Li<sub>2</sub>Sn<sub>2</sub>C<sub>3</sub> (R3m, rhombohedral) by PBE+D3 => volume 14 Å³ per atom
SnGe<sub>3</sub>S<sub>4</sub> (Pm, monoclinic) by LDA => theoretical smallest direct gap 1.117 eV; vs observed: Ge0.75Sn0.25S (Pnma): smallest direct gap = 1.43 eV (nanostructure, diffuse reflectance)
PbSi<sub>5</sub>N<sub>8</sub> (R-3m, rhombohedral), (0001)-plane biaxial strain: +4.5% by r2SCAN => lowest optical phonon at the zone centre (negative if imaginary) 117.2 cm⁻¹
Sr<sub>2</sub>PdCdO<sub>4</sub> (P4/mmm, tetragonal) by SevenNet-0 (machine-learned potential) (remark: without LO-TO splitting) => highest zone-center phonon 668 cm⁻¹
Sr<sub>6</sub>PbSnO<sub>2</sub> (P4/mmm, tetragonal) by LDA => bulk modulus 54 GPa
Nb2CuCo (P4/mmm) by PBE => density of states within about 0.4 eV of the Fermi level 0.968 states/eV per atom, largest spin moment on one atom 0.710 μB
SbB<sub>2</sub>N<sub>3</sub> (R-3c, rhombohedral) by vdW-DF2 (remark: doubtful: it relaxed to a cell whose proportions differ from the given one's by over 8%) => volume 13 Å³ per atom
CsGe (Cmcm, orthorhombic) by TPSS (remark: doubtful) => mean Fermi velocity 2.643 10⁵ m/s